compound  space group  system  method  remark  result  expt.
S1 Se7 W4  Pm  neutral tungsten vacancy defect (Vac_W) (site 2 of 4), vs. pure elements, 24 atoms/cell  rev-vdW-DF2  doubtful: it includes the strain energy of another functional's geometry  E_form 4.62 eV  -
Hg4 Se1 Te4 Zn1  R3m  (112̄0)-oriented surface, d_slab = 4.5 Å  DFT-r2SCAN  doubtful: it includes the strain energy of another functional's geometry  surface energy γ 0.12 J/m^2  -
Bi1 Sb1 Se4 Sn1  R3m  sheet, 1 monolayer  r2SCAN+rVV10  doubtful  ionisation energy 5.70 eV  -
Ba1 Nb1 O6 Sb1  P312  -  WC  -  harmonic mean of the directional hole effective masses 2.090 mₑ  -
tetragonal WSi₂  I4/mmm  (001)-oriented surface, d_slab = 3.9 Å  revPBE  doubtful: it includes the strain energy of another functional's geometry  surface energy γ 2.28 J/m^2  -
Si4 Ti3 Zr1  Pm  neutral titanium vacancy defect (Vac_Ti) (site 2 of 3), vs. pure elements, 32 atoms/cell  SevenNet-0 (machine-learned potential)  -  E_form 2.71 eV  -
Al1 Ga2 N4 Sc1  P3m1  tin replacing aluminum (Sn_Al), substitution level 1/4  DFT-HSE06  doubtful  net μ_spin per cell 0.493 Bohr magnetons; largest local magnetic moment (spin contribution) 0.080 Bohr magnetons  -
As1 Zn1  Pbca  (010)-oriented surface, d_slab = 11.0 Å  PW91  doubtful: it includes the strain energy of another functional's geometry  surface energy γ 0.47 J/m^2  -
alpha-PbO2-type GeO₂  -  (001)-oriented surface, d_slab = 9.6 Å  DFT-PBE  -  electron affinity 5.39 eV  -
marcasite-type RuTe₂  -  (010)-oriented surface, d_slab = 16.0 Å  DFT-PBE  -  ionisation energy 4.49 eV  -
Te1 Zn1  F4̄3m  (110)-oriented surface, d_slab = 13.1 Å  DFT (LDA)  -  ionisation energy 5.30 eV  ionisation energy 5.76 eV ((110) face)
CdZnS2  R3m  (11-20) surface, 11.8 Å film  Stillinger-Weber (force field)  -  surface energy γ 1.01 J/m^2  -
Ag1 Li1 Mg2  Fm3̄m  (110)-oriented surface, d_slab = 7.1 Å  DFT-PBEsol  -  mean density of states in a window of roughly ±0.2 eV centred on E_F 0.519 states/eV per atom  -
Hg5 S3 Te2  R3m  (112̄0)-oriented surface, d_slab = 8.8 Å  DFT-r2SCAN  -  mean nearest-neighbor separation 2.537 Å; separation of the film's two opposite outermost atomic planes 7.663 Å; smallest interatomic separation 2.463 Å  -
CdHgCl4  C2/m  -  PET-OMat-S+D3(BJ) (machine-learned potential)  -  formation energy from the elements -1.08 eV/atom  -
WS2  -  neutral S-on-W antisite in a sheet, 36-atom cell  DFT (LDA)  -  electron affinity 5.10 eV  -